Calculated properties

* InGaPSb in P3m1, #156: RPBE DOS within ~0.2 eV of EF 0.155 states/eV per atom, avg. Fermi velocity vF 3.369 10⁵ m/s
* Ag3AuCu2Sn2 in Amm2, #38, -2.25% isotropic strain within the (001) plane: PBE+D3(BJ) DOS within ~0.2 eV of EF 0.259 states/eV per atom
* stishovite (SiO2): PBE0@PBE theoretical Eg^dir 7.901 eV; vs expt.: optical gap = 8.75 eV (single crystal, 290 K, optical absorption threshold)
* ZnGaAlSe4 in I-4, #82: PBEsol lowest optical-branch frequency at the BZ center (negative for an imaginary mode) 77.64 cm^-1, direction-averaged optical dielectric constant 7.241, zero-frequency electronic refractive index (directional average) 2.691, optical anisotropy Δn (ne − no) 0.026
* ordered Ge0.75Si0.25 in Pmn21, #31, uniaxial [001] strain of +1.5%, laterally clamped: PBEsol average nearest-neighbor distance 2.419 Å, shortest Ge nearest-neighbour distance 2.417 Å, longest Ge–neighbour distance in the first coordination sphere 2.478 Å
* SnReS4 in P2/m: rev-vdW-DF2 E_f -0.40 eV/atom
* w-InN: r²SCAN+D3(BJ) (remark: doubtful: so small a gap may close between the k-points) theoretical band gap Eg 0.09 eV; vs expt.: band gap = 0.7 eV (approximate)
* Pb2SiO4 in I4/mmm, #139: PBE (remark: doubtful: the cell is unstable against strain in DFT) single-crystal elastic constant C11 159.4 GPa, single-crystal elastic constant C12 85.70 GPa, single-crystal elastic constant C13 41.03 GPa, single-crystal elastic constant C33 53.34 GPa, single-crystal elastic constant C44 -6.46 GPa
* MgZnSc4O8 in F-43m, #216, under uniaxial strain of -2.4% in the [001] direction: rigid-ion Morse (force field) E_strain 3.298 meV per atom, uniaxial normal stress (compression negative) -3.571 GPa
* Sr3HfTi2O9 in Cmmm, #65, -1% isotropic strain within the (001) plane: MACE-MPA-0 (machine-learned potential) volume 12.7 A^3/atom
* CsCl-type OsSi, [110]–[001] shear strain: +3%: PBEsol theoretical band gap Eg 0.00 eV; vs expt.: unstrained OsSi (cubic FeSi type, P213): band gap = 0.34 eV (300 K)
* LaAl6 in Pm-3m, #221: r²SCAN E_f 0.48 eV/atom
* simple cubic Bi in Pm-3m: PBEsol DOS within ~0.2 eV of EF 0.550 states/eV per atom, avg. Fermi velocity vF 16.98 10⁵ m/s, VRH shear modulus G 17.56 GPa, Hill Young's modulus EH 47.46 GPa, single-crystal elastic constant C11 136.5 GPa, single-crystal elastic constant C12 11.54 GPa; vs expt.: Bi (R-3m): shear modulus = 12.7 GPa (293 K), Young's modulus = 31.7 GPa (in tension)
* Ta2Al3C4 in P63/mmc, +2% uniaxial strain along [1-100], other dimensions held: r²SCAN DOS within ~0.4 eV of EF 0.133 states/eV per atom, E_strain 6.080 meV per atom, uniaxial normal stress (compression negative) 8.458 GPa
* CoZnO2 in Cm, #8, -3% isotropic strain within the (001) plane: PBEsol spin polarization around the Fermi energy -87.66 %, largest local spin magnetic moment μ_spin 2.492 μ_B, E_strain 7.831 meV per atom, mean in-plane stress (negative in compression) -3.775 GPa
* HgS in P63mc, #186, uniaxial [11-20] strain of +2%, laterally clamped: SevenNet-l3i5 (machine-learned potential) E_strain 2.294 meV per atom, uniaxial normal stress (compression negative) 1.349 GPa